{"formula": "RbNaO", "sg": "#63", "xc": "DD-r2SCANH with spin-orbit coupling", "DD-r²SCANH Eg(min. direct) − Eg(fundamental) [eV]": 0.12}
{"formula": "TlCl2", "sg": "I41/a", "xc": "r2SCAN+rVV10", "E_form [eV/atom]": -1.0}
{"formula": "PbCO3", "sg": "#198", "xc": "DFT-r2SCAN", "volume [Å3/atom]": 18, "experiment": "PbCO3 (Pnma): volume 13.50 Å³/atom (diffraction)"}
{"formula": "ZnSnF6", "sg": "#148", "xc": "PBE0", "calculated bandgap energy [eV]": 7.1}
{"formula": "Rb4AuF5", "sg": "#166", "xc": "DFT-r2SCAN", "calculated bandgap energy [eV]": 3.5}
{"formula": "Y4ScNi2Bi", "sg": "#140", "xc": "DFT-r2SCAN", "E_form [eV/atom]": -0.5}
{"formula": "Nb2Co4InGa", "sg": "#166", "xc": "DFT-r2SCAN", "site magnetic moment (max.) [μ_B]": 1.20, "saturation magnetization [T]": 0.42, "absolute value of the spin polarization at EF [%]": 99, "FM stabilisation energy against the most favourable competing order [meV per magnetic atom]": 102}
{"formula": "Li3Mn4O8", "sg": "#12", "xc": "r2SCAN+U", "volume [Å3/atom]": 10}
{"formula": "Lu3Ni2TaO9", "sg": "#19", "xc": "r2SCAN+U", "site magnetic moment (max.) [μ_B]": 1.67, "saturation magnetization [T]": 0.00, "FM stabilisation energy against the most favourable competing order [meV per magnetic atom]": -38}
{"formula": "monoclinic Pt3Si", "xc": "DFT-r2SCAN", "net spin moment [μB/atom]": 0.0}
{"formula": "PbB2O3F2", "sg": "#157", "xc": "DFT-r2SCAN", "r2SCAN high-frequency relative permittivity": 3.28}
{"formula": "Cs2TlCoF6", "sg": "#225", "xc": "r2SCAN+U", "E_form [eV/atom]": -2.5}
{"formula": "Zn2FeOCl5", "sg": "#25", "xc": "r2SCAN+U+rVV10", "net spin moment [μB/atom]": 0.0}
{"formula": "Hf4GaC3", "sg": "#156", "xc": "DFT-r2SCAN", "crystal density [g/cm3]": 11.79, "E_coh per atom [eV/atom]": 7.35, "total DOS at the Fermi energy [per eV per atom]": 0.16}
{"formula": "Fe3MoO6", "sg": "#4", "xc": "r2SCAN+U", "volume [Å3/atom]": 11}
{"formula": "TaMn2", "sg": "#227", "case": "ISPIN = 1", "xc": "DFT-PBE", "crystal density [g/cm3]": 12.28, "E_coh per atom [eV/atom]": 5.51, "total DOS at the Fermi energy [per eV per atom]": 1.76}